U3Cu4Ge4 (Immm): theory against experiment

Net moment. Calculations give 0 μB/atom with r²SCAN. In the lab it is 0.464 μB/atom (along a, on a single crystal).